Simulation summary

Q: What does PBEsol give for orthorhombic HfSiO4 (hafnium silicate) in Pmn21, no. 31?
A: The crystallographic density Dx is 7.439 g/cc, the average nearest-neighbour interatomic distance is 1.860 angstrom, the unit-cell parameter a is 2.977 angstrom, the b-axis length is 9.116 angstrom, the c-axis lattice parameter is 4.452 angstrom and the avg. NN distance at the Hf site (6 neighbors) is 2.046 angstrom.
As measured, HfSiO4 (hafnon, zircon type, I41/amd) has a density of 7 g/cm³.

Task: estimate the PBEsol result for hexagonal TaHf2N3 in P-6m2, no. 187.
Answer: crystallographic density Dx 14.22 g/cc, average nearest-neighbour interatomic distance 2.239 angstrom, unit-cell parameter a 3.008 angstrom, c-axis lattice parameter 8.643 angstrom and avg. NN distance at the Hf site (6 neighbors) 2.276 angstrom

Task: estimate the PBEsol result for tetragonal Sr2TiSnO6 in P4/mmm, no. 123 (P4/mmm ordering, 33% unlike pairs).
Answer: crystallographic density Dx 5.774 g/cc and average nearest-neighbour interatomic distance 2.120 angstrom

Q: What does PBEsol give for cubic Pd2Si (palladium silicide) in Fm-3m, no. 225 (+1% biaxial strain parallel to (001))?
A: The crystallographic density Dx is 8.819 g/cc, the average nearest-neighbour interatomic distance is 2.452 angstrom, the minimum first-shell distance around Pd is 2.452 angstrom, the largest Pd–ligand distance in the first coordination shell is 2.452 angstrom and the strain perpendicular to the (001) plane is -1.894 %.
Experiment gives unstrained Pd2Si (P-62m) a density of 9.6 g/cm³.

Q: What does r²SCAN give for orthorhombic BaGe6N8 in Imm2, no. 44?
A: The crystallographic density Dx is 5.469 g/cc, the average nearest-neighbour interatomic distance is 1.893 angstrom, the unit-cell parameter a is 8.328 angstrom, the b-axis length is 9.778 angstrom, the c-axis lattice parameter is 5.110 angstrom and the avg. NN distance at the Ba site (2 neighbors) is 2.817 angstrom.

Q: What does PBE+D3(BJ) give for W2ZrS6 in P3m1?
A: The crystallographic density Dx is 6.512 g/cc, the average nearest-neighbour interatomic distance is 2.457 angstrom, the unit-cell parameter a is 3.271 angstrom, the c-axis lattice parameter is 17.93 angstrom and the avg. NN distance at the Zr site (6 neighbors) is 2.510 angstrom.

Task: estimate the PBE+D3(BJ) result for VWN2Se2 in P4/mmm.
Answer: crystallographic density Dx 8.293 g/cc, average nearest-neighbour interatomic distance 2.208 angstrom, unit-cell parameter a 4.029 angstrom, c-axis lattice parameter 5.191 angstrom and avg. NN distance at the V site (4 neighbors) 2.014 angstrom

Q: What does PBE+D3(BJ) give for Zr2SeTe3 in P3m1?
A: The crystallographic density Dx is 6.341 g/cc, the average nearest-neighbour interatomic distance is 2.834 angstrom, the unit-cell parameter a is 3.813 angstrom, the c-axis lattice parameter is 13.40 angstrom and the avg. NN distance at the Zr site (6 neighbors) is 2.854 angstrom.

Task: estimate the PBEsol result for zincblende cadmium sulfide in F-43m, no. 216 (uniaxially strained by +1.5% along [001]).
Answer: crystallographic density Dx 4.825 g/cc, average nearest-neighbour interatomic distance 2.528 angstrom, minimum first-shell distance around Cd 2.528 angstrom, largest Cd–ligand distance in the first coordination shell 2.528 angstrom and average lateral strain -0.634 %
As measured, unstrained CdS (cubic, F-43m) has a density of 4.82 g/cm³.

Task: estimate the PBE result for tetragonal Ru2PtCoAl2 in P4mm, no. 99.
Answer: crystallographic density Dx 10.44 g/cc, average nearest-neighbour interatomic distance 2.550 angstrom, unit-cell parameter a 2.915 angstrom, c-axis lattice parameter 9.547 angstrom and avg. NN distance at the Co site (13 neighbors) 2.679 angstrom

Task: estimate the PBEsol result for monoclinic Mg2SSe in Cm, no. 8.
Answer: crystallographic density Dx 2.732 g/cc, average nearest-neighbour interatomic distance 2.480 angstrom, unit-cell parameter a 15.00 angstrom, b-axis length 4.123 angstrom, c-axis lattice parameter 7.135 angstrom and conventional unit cell angle β 118.4 °

Q: What does rev-vdW-DF2 give for rhombohedral Ge3Ga2Se6 in R3m, no. 160?
A: The crystallographic density Dx is 5.522 g/cc, the average nearest-neighbour interatomic distance is 2.600 angstrom, the unit-cell parameter a is 3.807 angstrom, the c-axis lattice parameter is 59.75 angstrom and the avg. 1NN shell distance (Se site) is 2.637 angstrom.

Q: What does PBE give for cubic Mg7Ta in Fm-3m, no. 225 (uniaxially strained by +1% along [001])?
A: The crystallographic density Dx is 3.450 g/cc, the average nearest-neighbour interatomic distance is 3.089 angstrom, the minimum first-shell distance around Mg is 3.089 angstrom, the largest Mg–ligand distance in the first coordination shell is 3.110 angstrom and the average lateral strain is -0.376 %.

Task: estimate the r²SCAN result for cubic ZnAl in Fd-3m, no. 227.
Answer: crystallographic density Dx 4.853 g/cc, average nearest-neighbour interatomic distance 2.738 angstrom, unit-cell parameter a 6.323 angstrom and avg. NN distance at the Zn site (8 neighbors) 2.738 angstrom

Q: What does rev-vdW-DF2 give for monoclinic AlB4N4P in Cm, no. 8 (under 5 GPa pressure)?
A: The crystallographic density Dx is 2.762 g/cc, the average nearest-neighbour interatomic distance is 1.519 angstrom, the minimum first-shell distance around N is 1.371 angstrom, the largest N–ligand distance in the first coordination shell is 1.580 angstrom and the ΔV/V0 is -16.02 %.

Task: estimate the PBE+D3(BJ) result for trigonal Hf2SeTe3 in P3m1, no. 156.
Answer: crystallographic density Dx 8.133 g/cc, average nearest-neighbour interatomic distance 2.819 angstrom, unit-cell parameter a 3.792 angstrom, c-axis lattice parameter 13.43 angstrom and avg. NN distance at the Hf site (6 neighbors) 2.838 angstrom

Q: What does PBEsol give for tetragonal LaCuOS (lanthanum copper oxysulfide) in P4/nmm, no. 129?
A: The crystallographic density Dx is 6.416 g/cc, the average nearest-neighbour interatomic distance is 2.360 angstrom, the unit-cell parameter a is 3.936 angstrom, the c-axis lattice parameter is 8.370 angstrom and the avg. NN distance at the Cu site (8 neighbors) is 2.581 angstrom.
Measurements on it find a density of 6.14 g/cm³ (measured density) and a = 3.994, c = 8.521 Å.

Q: What does PBEsol give for tetragonal TiWN in P4/nmm, no. 129?
A: The crystallographic density Dx is 11.60 g/cc, the average nearest-neighbour interatomic distance is 2.133 angstrom, the unit-cell parameter a is 3.022 angstrom, the c-axis lattice parameter is 7.706 angstrom and the avg. 1NN shell distance (Ti site) is 2.118 angstrom.

Q: What does PBE give for PbGe3 in R3m?
A: The crystallographic density Dx is 6.203 g/cc, the average nearest-neighbour interatomic distance is 2.573 angstrom, the unit-cell parameter a is 4.298 angstrom, the c-axis lattice parameter is 21.34 angstrom and the avg. NN distance at the Pb site (4 neighbors) is 2.723 angstrom.

Task: estimate the PBEsol result for cubic Ru4N in Pm-3m, no. 221.
Answer: crystallographic density Dx 11.34 g/cc, average nearest-neighbour interatomic distance 2.135 angstrom, unit-cell parameter a 3.943 angstrom and avg. 1NN shell distance (Ru site) 2.516 angstrom

Q: What does PBE give for orthorhombic W3SeO12 in Pmm2, no. 25?
A: The crystallographic density Dx is 6.141 g/cc, the average nearest-neighbour interatomic distance is 1.790 angstrom, the unit-cell parameter a is 5.252 angstrom, the b-axis length is 10.51 angstrom, the c-axis lattice parameter is 4.029 angstrom and the avg. NN distance at the Se site (5 neighbors) is 1.759 angstrom.

Task: estimate the r²SCAN result for hexagonal CaZn2 in P6/mmm, no. 191.
Answer: crystallographic density Dx 4.387 g/cc, average nearest-neighbour interatomic distance 2.770 angstrom, unit-cell parameter a 4.437 angstrom, c-axis lattice parameter 3.793 angstrom and avg. NN distance at the Zn site (10 neighbors) 3.060 angstrom

Task: estimate the PBEsol result for InLi3Se2 in Cmme (at 0.5 GPa).
Answer: crystallographic density Dx 3.385 g/cc, average nearest-neighbour interatomic distance 2.572 angstrom, minimum first-shell distance around Li 2.570 angstrom, largest Li–ligand distance in the first coordination shell 2.718 angstrom and ΔV/V0 -18.37 %

Task: estimate the PBEsol result for tetragonal PbTiO3 in P4mm.
Answer: crystallographic density Dx 7.954 g/cc, average nearest-neighbour interatomic distance 1.992 angstrom, unit-cell parameter a 3.864 angstrom, c-axis lattice parameter 4.237 angstrom and avg. NN distance at the Pb site (8 neighbors) 2.639 angstrom
Experiment gives PbTiO3 (P4mm) a density of 7.78 g/cm³ (ceramic) and a = 3.896 Å (perovskite cell, c/a 1.063).